Calculated properties

We ran the study of adsorption in HSE06 (starting from r²SCAN's structures) on a chalcopyrite GaAgTe2(110) slab (remark: at this coverage) and found that its adsorption energy of H by HSE06 is 0.84 eV.
When SnPb3Te4 [No. 221] is calculated with r²SCAN+rVV10, the energy of formation is -0.4 eV/atom.
When Al3Fe4Mn [No. 123] is calculated with DFT (r2SCAN) (remark: the magnetic order is undecided), the net moment is 0.5 μB/atom.
We ran DFT (r2SCAN) on an alpha-V2Zn2O7(111) slab and found that its surface energy is 0.7 J/m2.
We ran r²SCAN+U+rVV10 on a PtLa4O8(131) slab [No. 65] and found that its surface energy is 1.0 J/m2.
We ran DFT (PBEsol) on Sc4Sb3Se [Cmmm] and found that its density is 5.57 g/cm³, its energy above competing phases is 14 meV/atom and its states at Fermi level is 0.30 per eV per atom.
When a ReHfSi(10-10) slab [No. 189] is calculated with the study of adsorption in the RPA (on RPBE's orbitals and structures), the energy of CO on one atom less that at its best other site, in the RPA is 0.11 eV.
We ran r²SCAN+rVV10 on α-KHF2 and found that its density is 2.52 g/cm³, its energy above competing phases is -48 meV/atom and its cohesive energy is 3.71 eV/atom. In experiments on it, the density is 2.37 g/cm³ (α, relative density).
When TiSrTeO6 [No. 163] is calculated with DD-r²SCANH with spin-orbit coupling, the calculated band gap is 5.7 eV.
When tetragonal Y2Ge2O7 (face: (0 0 1), atoms: as cut) is calculated with a search for surface states (r²SCAN), the calculated part of the gap that surface states fill is 4.53 eV, the calculated reach of filled surface states into the gap is 0.63 eV and the calculated reach of empty surface states into the gap is 3.89 eV.
When NbSr2O4 [No. 64] is calculated with DFT (r2SCAN), the largest atomic moment is 0.30 μB, the magnetisation is 0.00 T, the size of the spin polarisation at Fermi level is 0.00 % and the lead of parallel spins over the best other order is -4 meV per magnetic atom.
We ran r²SCAN+rVV10 on FeAsS [P21/c] and found that its bulk modulus is 157 GPa. As measured, it has a bulk modulus of 123 GPa (powder, synchrotron X-ray diffraction in a diamond anvil cell to 28.2 GPa).
We ran DD-r²SCANH with spin-orbit coupling on Cu2SrGeSe4 [No. 40] and found that its calculated band gap is 1.7 eV.
We ran G0W0 with the Bethe-Salpeter equation (from r²SCAN) on GaOF [No. 92] and found that its calculated optical gap by G0W0 and the Bethe-Salpeter equation is 5.83 eV, its energy of the lowest direct exciton by G0W0 and the Bethe-Salpeter equation is 5.83 eV and its calculated binding energy of the exciton that the optical gap counts is 0.55 eV.
When TaCu3Se3S [No. 160] is calculated with DD-RSH-CAM with spin-orbit coupling, the calculated band gap is 2.9 eV.
We ran r²SCANh on Ca8Mg8SiO32As7F8 [No. 5] and found that its volume is 12 Å³/atom.